Calculated properties

We ran HSE06 on LuAgSe2 [P3m1, no. 156] and found that its calculated direct band gap is 2.46 eV and its theoretical density is 7.08 g/cc. Experimentally, LuAgSe2 (orthorhombic, AgErSe2 type, P212121) has a density of 7.64 g/cm³ (X-ray density). We ran HSE06 on Tl2PdSe2 [Pbam, no. 55] and found that its calculated direct band gap is 0.85 eV. When K2MoSe4 [P21/m] is calculated with r2SCAN+rVV10, the calculated direct band gap is 1.28 eV. We ran HSE06 on SrGaI5 [I-4, no. 82] and found that its calculated direct band gap is 3.32 eV, its theoretical density is 4.11 g/cc and its energy above the lowest-energy combination of other phases is 53 meV atom⁻¹. When Rb3Na5Ti4O12 [Cm] is calculated with HSE06, the calculated direct band gap is 5.38 eV. We ran r²SCAN on KNaPb2O3 [P213] and found that its calculated direct band gap is 2.05 eV. We ran r²SCAN on BaMgAsH [P3m1, no. 156] and found that its calculated direct band gap is 2.71 eV. When CaSbO2I [I4mm, no. 107] is calculated with r²SCAN, the calculated direct band gap is 2.35 eV. When Hg4SbCl5 [P1, no. 1] is calculated with HSE06, the calculated direct band gap is 1.72 eV. We ran r²SCAN on LiPN2 [I-42d, no. 122] and found that its calculated direct band gap is 5.24 eV. We ran HSE06 on vanadium dioxyfluoride (VO2F) [P1, no. 1] and found that its calculated direct band gap is 3.17 eV. When tin diselenide (SnSe2) [I-42d, no. 122] is calculated with r2SCAN+rVV10, the calculated direct band gap is 1.49 eV. When SnSe2 (P-3m1) is measured, the smallest direct gap is 1.62 eV (optical measurement). We ran HSE06 on Na2BaSnS4 [I-42m, no. 121] and found that its calculated direct band gap is 3.64 eV. Experimentally, Na2BaSnS4 (I-42d) has a band gap of 3.27 eV (powder). We ran HSE06 on Na2Zn(N3)4 [I-42m, no. 121] and found that its calculated direct band gap is 5.20 eV. When sodium aurate (NaAuO2) [Pmna, no. 53] is calculated with HSE06, the calculated direct band gap is 2.97 eV and the theoretical density is 7.69 g/cc. We ran HSE06 on InHfTaN4 [Ima2] and found that its calculated direct band gap is 1.77 eV. When KZn2ScTe4 [P-3m1, no. 164] is calculated with r²SCAN, the calculated direct band gap is 1.38 eV. When Ga2Se2S [Cc, no. 9] is calculated with HSE06, the calculated direct band gap is 2.72 eV. We ran HSE06 on CsI3O2 [R-3m, no. 166] and found that its calculated direct band gap is 1.59 eV. We ran HSE06 on LiBe2GaS4 [I-42m, no. 121] and found that its calculated direct band gap is 4.27 eV. When CsTmS2 [P6_3/mmc, no. 194] is calculated with HSE06 (remark: 4f levels left out), the calculated direct band gap is 3.76 eV. When Th3Ni3Sb4 [I-43d] is calculated with r²SCAN, the calculated direct band gap is 1.01 eV. When sodium hexafluoroarsenate (NaAsF6) [I4/m, no. 87] is calculated with HSE06, the calculated direct band gap is 8.16 eV. We ran HSE06 on RbTlTe3 [C2/c] and found that its calculated direct band gap is 1.41 eV.